Within GLLB-SC, tetragonal strontium molybdate (at 12 GPa) is found to have a computed E_gap of 6.08 eV. Ti2Mn2Ir2GaAl [P-4m2] (on the lattice of Ti2Mn2Co2GaAl) was studied in PBEsol+DMFT, where its computed E_gap equals 0.00 eV. SrB2MnO6 [R-3, no. 148] (spins up-up-down) was studied in DFT-r2SCAN, where its computed E_gap equals 2.42 eV. Within r2SCANh, ordered Cd0.8Zn0.2S0.2Te0.8 [Cm, no. 8] is found to have a computed E_gap of 1.58 eV. SrPbLa2CoTe2O12 [R3, no. 146] was studied in r2SCAN50, where its computed E_gap equals 7.24 eV. Within SCAN0, ordered In0.25Ga0.75P0.5Sb0.5 [I-4m2, no. 119] is found to have a computed E_gap of 0.36 eV. Within TASK, LiZrPtGa [F-43m, no. 216] is found to have a computed E_gap of 1.97 eV. Within DFT-HSE06, α-MoB2 [P6/mmm] (-3% biaxial strain in the (11-20) plane) is found to have a computed E_gap of 0.00 eV. In experiments on unstrained MoB2 (hexagonal, P6/mmm), the band gap is 0 eV (metallic, no gap). Within HSEsol, ordered Ti2NiSi1.5Ge0.5 [Amm2, no. 38] (on the lattice of Ti4Pd2Si3Ge) is found to have a computed E_gap of 0.00 eV. Within DD-r2SCANH, RbScGaF7 [Amm2, no. 38] (+2.4% uniaxial strain along [001]) is found to have a computed E_gap of 10.16 eV. ordered KFeAl0.5Ga0.5H6 [C2, no. 5] (+1.5% biaxial strain in the (001) plane) was studied in DFT-HSE06, where its computed E_gap equals 3.50 eV. Within DFT-HSE06, fcc Ir [Fm-3m] (+4.5% shear strain between [110] and [001]) is found to have a computed E_gap of 0.00 eV. Measurements on unstrained Ir (fcc, Fm-3m) find a band gap of 0 eV (a metal, no gap). C2H4FNO [P-1, no. 2] was studied in DFT-r2SCAN, where its computed E_gap equals 5.09 eV. CaAu4In2 [I4/mmm, no. 139] (-3% biaxial strain in the (100) plane, other dimensions held) was studied in DFT-HSE06, where its computed E_gap equals 0.00 eV. Ga5In3N7As [P3m1, no. 156] was studied in DFT-HSE06, where its computed E_gap equals 0.00 eV. Within HSE06+D3, PN9 [R-3, no. 148] is found to have a computed E_gap of 4.37 eV. Within DFT-PBEsol, Nb2MnFeIr2Al2 [P-4m2, no. 115] (+0.75% biaxial strain in the (001) plane) is found to have a computed E_gap of 0.00 eV. Within DFT-PBEsol, Hf4MoGe3 [I4/mcm, no. 140] is found to have a computed E_gap of 0.00 eV. Within DFT-HSE06, Pt3Ni5 [I-4m2] (remark: doubtful: the cell isn't fully relaxed) is found to have a computed E_gap of 0.00 eV. Within DFT-HSE06, Mg3PN3 [P63/mmc, no. 194] (on the lattice of Mg3BN3) is found to have a computed E_gap of 0.00 eV. LaLuGeN2O2 [P3m1] was studied in WC, where its computed E_gap equals 1.27 eV. Within DFT-PBEsol, Ni3Zn [I4/mmm, no. 139] is found to have a computed E_gap of 0.00 eV. Within DFT-r2SCAN, CaFeCoC2 [I-4m2] is found to have a computed E_gap of 0.00 eV. Within vdW-DF2, VW2S6 [Cm, no. 8] (on the lattice of TaW2S6) is found to have a computed E_gap of 0.00 eV. Within HSE12s, NbRuFeIn [F-43m, no. 216] is found to have a computed E_gap of 1.16 eV. Ba5SrLa2In8 [I4/mmm] was studied in WC, where its computed E_gap equals 0.00 eV. Within evGW0@r2SCAN, K2GeI4 [I4/mmm] is found to have a computed E_gap of 1.52 eV. zirconium silicon sulfide (ZrSiS) [P4/nmm, no. 129] (-3% biaxial strain in the (110) plane) was studied in DFT-PBEsol, where its computed E_gap equals 0.00 eV. Experimentally, unstrained ZrSiS (tetragonal layered, P4/nmm) has a band gap of 0 eV (metallic, no gap). An isolated sheet of ordered SnSe0.5Te0.5 was studied in sX-LDA, where its computed E_gap equals 0.73 eV. Within DFT-r2SCAN, PrAg7O12 [Im-3, no. 204] (+2.25% uniaxial strain along [110], other dimensions held) (remark: 4f levels left out) is found to have a computed E_gap of 0.00 eV. CuV2O6 [Amm2] was studied in B3PW91, where its computed E_gap equals 3.56 eV. In3AsS3 [Cm] was studied in evGW0@r2SCAN, where its computed E_gap equals 1.47 eV.